DFT results

Calculations on uranium trioxide (space group Cmcm) with r2SCAN+rVV10 yield a B0 of 63 GPa.
Calculations on Tc3Ta (space group Pm-3m) (no spin) with r2SCAN yield a B0 of 281 GPa.
With r2SCAN, we obtain for Be2FeZr (space group R-3m) a B0 of 116 GPa.
Calculations on calcium metatantalate (space group Pmc2_1) with r2SCAN yield a B0 of 133 GPa.
Calculations on Zn3Ni3Zr3H2 (space group P-62m) with r2SCAN yield a B0 of 147 GPa.
Calculations on Zr2Pt2BeSi (space group Pmn21) (no spin) with r2SCAN yield a B0 of 184 GPa.
Calculations on LiGaSi (space group F-43m) with PBE yield a B0 of 59 GPa.
With r2SCAN, we obtain for Ni2TiSn (space group Fm-3m) a B0 of 173 GPa.
Calculations on VTi5Ge2B (space group Amm2) with r2SCAN yield a B0 of 158 GPa.
With r2SCAN, we obtain for TaBO4 (space group I41/amd) a B0 of 299 GPa.
With r2SCAN, we obtain for Mg2RuB2 (space group Immm) a B0 of 155 GPa.
With PBE, we obtain for c-boron nitride a B0 of 372 GPa. Measurements on it find a bulk modulus of 395 GPa (zinc blende, single crystal, 295 K, x-ray diffraction in diamond anvil cell).
Calculations on TlSnSbSe3 (space group P63) with r2SCAN+rVV10 yield a B0 of 26 GPa.
With r2SCAN, we obtain for Co6HfYB4 (space group P6/mmm) (no spin) a B0 of 244 GPa.
With PBE, we obtain for CuNiHf4 (space group I422) a B0 of 127 GPa.
With r2SCAN, we obtain for Ni3LiO4 (space group Pm-3m) a B0 of 207 GPa.
With r2SCAN, we obtain for Os2Lu (space group Fd-3m) a B0 of 238 GPa.
Calculations on thorium heptaphosphide (space group P2_12_12_1) with r2SCAN yield a B0 of 85 GPa.
Calculations on MnFeF5·2H2O (space group Imma) with r2SCAN+U yield a B0 of 57 GPa.
With r2SCAN+rVV10, we obtain for Hg3Au2S4 (space group I222) (no spin) a B0 of 38 GPa.
Calculations on MgBe5N4 (space group P63mc) with PBE yield a B0 of 191 GPa.
With r2SCAN, we obtain for AlGaHf (space group I4_1/amd) a B0 of 117 GPa.
Calculations on BePdSc (space group P6_3/mmc) (no spin) with r2SCAN yield a B0 of 106 GPa.
With r2SCAN, we obtain for Lu2YMg3 (space group P4/mmm) a B0 of 47 GPa.